Computed values

- iridium platinum palladium silicide (Ir2Pt3PdSi3) [Amm2]: BLYP E_f -0.36 eV atom⁻¹
- AsGaLuP [Pmm2], biaxial ε_∥ = +1.6%, (010) plane: DFT (PBE) elastic strain energy 4.469 meV/atom, avg. in-plane stress (+ = tension) 1.644 GPa
- BCIn [P63/mmc]: PET-OMAD-S (machine-learned potential) V/N 12.3 Å³ per atom
- Ti3Ni3Al2 [Pm]: DFT-LDA electronic DOS in a window of about ±0.2 eV centered on the Fermi energy 0.879 states/eV per atom
- KZnF3 [Pm-3m], on the lattice of KCdF3: HSE06@PBE calculated E_g (direct) 6.076 eV
- In2AlAsSb2 [Imm2], -4.5% biaxial strain in the (001) plane, other dimensions held: B3LYP calculated E_g (direct) 1.117 eV
- GeO12Si4Sn [C2], biaxial ε_∥ = -1%, (001) plane: DFT (PBE) V/N 14.0 Å³ per atom
- zirconium titanium nitride (ZrTiN2) [R-3m]: DFT (PBE) electronic DOS in a window of about ±0.2 eV centered on the Fermi energy 0.409 states/eV per atom, total energy with respect to the P3m1 structure -1.66 meV/atom
- bismuth titanium aluminum oxide (Bi3TiAl2O9) [P4/mmm]: vdW-DF-C09 (remark: doubtful) electronic DOS in a window of about ±0.4 eV centered on the Fermi energy 0.184 states/eV per atom
- BaFe4Sb12 [Im-3]: DFT (PBEsol) V/N 22.2 Å³ per atom
- GeSc2SeTe3 [Imm2], biaxially strained by -3.6% in the (001) plane, cell otherwise fixed: DFT (PBE) avg. NN distance r_NN 2.732 angstrom, shortest Se–neighbor distance in the first coordination shell 2.549 angstrom, largest Se–ligand distance in the first coordination shell 2.805 angstrom
- tantalum oxide (Ta2O5) [Pbam], biaxial ε_∥ = -1%, (001) plane: SevenNet-l3i5 (machine-learned potential) V/N 17.7 Å³ per atom; vs observed: unstrained Ta2O5 (Pmmm): volume = 12.73 Å³/atom (diffraction)
- cubic O3SrTi [Pm-3m], uniaxial strain ε = -3% along [001]: DFT-LDA calculated E_g (direct) 2.104 eV; vs observed: unstrained O3SrTi (perovskite, Pm-3m): smallest direct gap = 3.75 eV (ellipsometry)
- Ir-Ru-Co compound IrRu2Co [P-6m2]: MACE-MPA-0 (machine-learned potential) (remark: without LO-TO splitting) highest phonon wavenumber at q = 0 (without LO–TO splitting) 249 cm⁻¹
- tantalum niobium carbide (Ta3Nb3C4) [P3m1]: DFT (PBEsol) (remark: doubtful: the average over energy may be far from the value at the Fermi level itself, and can even change the other way) electronic DOS in a window of about ±0.2 eV centered on the Fermi energy 0.642 states/eV per atom
- indium phosphide (InP), uniaxial strain ε = -0.5% along [110]: DFT (PBEsol) (remark: without LO-TO splitting) highest phonon wavenumber at q = 0 (without LO–TO splitting) 297 cm⁻¹; vs observed: unstrained InP (zinc blende (B3), F-43m): highest zone-centre phonon = 306.9 cm⁻¹ (confocal micro-Raman)
- CdGePbSe4 [I-4]: GLLB-SC calculated E_g 2.26 eV
- Sr3Hf2SnO9 [P4/mmm]: r2SCAN meta-GGA effective mass of electrons 0.43 m₀
- barium iron nickel oxide (Ba4FeNiO8) [Pc], biaxial ε_∥ = +0.75%, (001) plane: CHGNet 0.3.0 (machine-learned potential) V/N 17.8 Å³ per atom
- PdNi [R-3m]: DFT (PBEsol) cell parameter a 2.652 angstrom, lattice parameter c 12.51 angstrom, density ρ 10.79 g/cm^3, avg. NN distance r_NN 2.587 angstrom
- rhombohedral Bi2Se3 [R-3m]: PBE+D3(BJ) cell parameter a 4.145 angstrom, lattice parameter c 28.43 angstrom, density ρ 7.710 g/cm^3, avg. NN distance r_NN 2.905 angstrom; vs observed: a = 4.138 Å, density = 7.51 g/cm³ (298 K)
- TaTi2Al6 [C222]: DFT (PBEsol) V/N 16.5 Å³ per atom
- Ge4SnTe5 [Cm]: MACE-MPA-0 (machine-learned potential) E_f -0.15 eV atom⁻¹
- ZrSi2GeO8 [P-1], at 12 GPa: DFT (PBEsol) effective mass of electrons 0.68 m₀
- BaFI [P4/nmm], same cell size and shape as BaFBr: r2SCAN meta-GGA effective mass of electrons 0.43 m₀
- mercury zinc selenide (HgZnSe2) [P63mc]: HSE06 hybrid DFT calculated E_g (direct) 0.471 eV
- WMoO4 [P-421m]: DFT (PBE) density ρ 8.390 g/cm^3, avg. NN distance r_NN 1.996 angstrom, cell parameter a 4.957 angstrom, lattice parameter c 5.539 angstrom, mean Mo-site bond distance (CN = 6) 2.064 angstrom
- strontium scandium tantalum oxide (Sr2ScTaO6) [Amm2]: MACE-MPA-0 (machine-learned potential) incompressibility 133 GPa
- NaPtVF6 [P42nm]: PBE+U E_f -2.42 eV atom⁻¹
- indium gallium antimonide (InGa2Sb3) [Imm2]: DFT (PBE) E_f -0.14 eV atom⁻¹
- α-cristobalite O2Si [P41212]: DFT (PBEsol) avg. NN distance r_NN 1.630 angstrom, shortest Si nearest-neighbor distance 1.630 angstrom
- fluorite-type PtSn2 [Fm-3m]: rSCAN electronic DOS in a window of about ±0.2 eV centered on the Fermi energy 0.320 states/eV per atom, Fermi velocity averaged over the Fermi surface 9.391 10⁵ m/s